Crystal  Symmetry  System  Functional  Remark  Result  lab value
Al4Sb3As  Pm-3m, cubic  -  OFR2  -  atomic volume 22.0 Å³ per atom  -
HgAgNaGeSSe3  P1, triclinic  -2% isotropic strain within the (010) plane  PBEsol  without LO-TO splitting  highest phonon wavenumber at q = 0 (without LO–TO splitting) 361 cm-1  -
Hf4CN3  P-3m1, trigonal  -  r2SCAN+SOC  -  DOS within ~0.2 eV of E_F 0.226 states/eV per atom  -
copper germanium sulfide  Imm2, orthorhombic  -  r2SCAN  -  a-axis lattice constant 3.748 Å; b lattice parameter 11.10 Å; unit-cell parameter c 5.277 Å; density ρ 4.474 g/cm³; mean nearest-neighbour (NN) spacing 2.247 Å; Ge–neighbour distance averaged over the 4 closest atoms 2.285 Å  Cu2GeS3 (low-temperature): density 4.46 g/cm³
Zn2Al4Ca3  P-62m, hexagonal  -  LDA  doubtful  DOS within ~0.2 eV of E_F 0.495 states/eV per atom  -
cristobalite-type germanium dioxide  P4_12_12, tetragonal  -1% isotropic strain within the (100) plane  revM06  -  calculated energy gap 7.64 eV  unstrained GeO2 (rutile, P42/mnm): band gap 4.68 eV (10 K, optical absorption)
Al4As3Sb  Pmm2, orthorhombic  +0.5% isotropic strain within the (001) plane  PET-OMAD-S (machine-learned potential)  -  elastic strain energy 0.343 meV per atom; mean in-plane normal stress in the tension-positive convention 0.451 GPa  -
Zn4S3O  P6_3mc, hexagonal  -  HSE06  -  formation energy referenced to the P63mc phases of ZnO and ZnS 52.72 meV per atom  -
W2TiO8  P-3m1, trigonal  -  r2SCAN+D3(BJ)  -  atomic volume 15.0 Å³ per atom  -
VTiC2  P6_3/mmc, hexagonal  -  MACE-MPA-0 (machine-learned potential)  -  K_0 327 GPa  -
NaKGe2H6  Pm, monoclinic  -  LDA  -  ΔE_f -0.23 eV atom⁻¹  -
H3F2  P1, triclinic  under 6 GPa  HSE06+D3(BJ)  doubtful: the cell may not be fully relaxed  frequency of the lowest Γ-point optical mode (negative values denote imaginary frequencies) -71.32 cm-1  -
Ir7Ru  Fm-3m, cubic  -  GFN1-xTB (tight binding)  -  atomic volume 15.0 Å³ per atom  -
GaGd3O  Pm-3m, cubic  -  PBEsol  not the ground state  K_0 87 GPa  -
NaLi2Se3S6  Imm2  -  MS1  doubtful: it includes the strain energy of another functional's geometry  ΔE_f -0.41 eV atom⁻¹  -
PtZnMoTa  Pmmm, orthorhombic  -  PBEsol  -  intrinsic resistivity at 300 K 23.1 μΩ-cm  -
AgRhPdZn  F-43m  -  LDA  -  stiffness matrix element C44 92.49 GPa; ν_VRH 0.419  -
GaIn4As5  Imm2, orthorhombic  -1% [100] uniaxial strain  PET-OMAD-S (machine-learned potential)  -  atomic volume 27.0 Å³ per atom  -
LaNiAuGa  R3m  -  HSE06  -  ΔE_f -0.59 eV atom⁻¹  -
TiW2Ta  Pm, monoclinic  -  r2SCAN  -  DOS within ~0.2 eV of E_F 0.969 states/eV per atom; average Fermi velocity 4.193 10⁵ m/s; direction-averaged Drude plasma frequency 6.125 eV; ⟨ρλ⟩ (orientational average) 7.208 10⁻¹⁶ Ω m²  -
Pt2FeTi  Fmmm, orthorhombic  -  LDA  -  DOS within ~0.4 eV of E_F 0.768 states/eV per atom; spin polarization P close to the Fermi level -44.28 %; highest spin moment of any atom 2.452 μB  -
K3Rb3OTe2  Fmm2, orthorhombic  -  r2SCAN+D3(BJ)-ATM  -  static dielectric constant 8.6  -
In2Mg2Se3Te2  P-3m1, trigonal  -  rev-vdW-DF2  -  K_0 31 GPa  -
HRhS2  Pmn21  -1% biaxial strain in the (010) plane  PET-OMAD-S+D3(BJ) (machine-learned potential)  without LO-TO splitting  highest phonon wavenumber at q = 0 (without LO–TO splitting) 2454 cm-1  -
YLa3S8  P1, triclinic  -  r2SCAN  -  static dielectric constant 12.3  -
PdSe2F  C222_1, orthorhombic  -  r2SCAN  -  a-axis lattice constant 6.556 Å; b lattice parameter 7.825 Å; unit-cell parameter c 5.947 Å; density ρ 6.169 g/cm³; mean nearest-neighbour (NN) spacing 2.230 Å; shortest bond length from Se to its first coordination sphere 2.264 Å  -
Ga2B4N3P3  C222, orthorhombic  -  r2SCAN  without LO-TO splitting  highest phonon wavenumber at q = 0 (without LO–TO splitting) 879 cm-1  -
scandium(III) telluride  R-3, rhombohedral  -  LDA  doubtful: the gap is so narrow that the bands may be inverted  harmonic average of the effective mass of holes over crystal directions 0.168 m_e  -
CuPt2W  Cmmm, orthorhombic  -  PBEsol  -  DOS within ~0.4 eV of E_F 0.489 states/eV per atom  -
Cu2PtTi  P4/mmm, tetragonal  -  OFR2  -  atomic volume 13.5 Å³ per atom  -
Rh4TiAg3  P4/mmm, tetragonal  -  PET-OMAD-S (machine-learned potential)  -  Voigt–Reuss–Hill shear modulus 75.51 GPa; Hill-averaged Young's modulus 199.7 GPa; stiffness matrix element C11 266.0 GPa; stiffness matrix element C12 153.1 GPa; stiffness matrix element C13 150.3 GPa; stiffness matrix element C33 244.9 GPa  -
MoMg3As4  Pmn2_1, orthorhombic  -  PBEsol  without LO-TO splitting  highest phonon wavenumber at q = 0 (without LO–TO splitting) 315 cm-1  -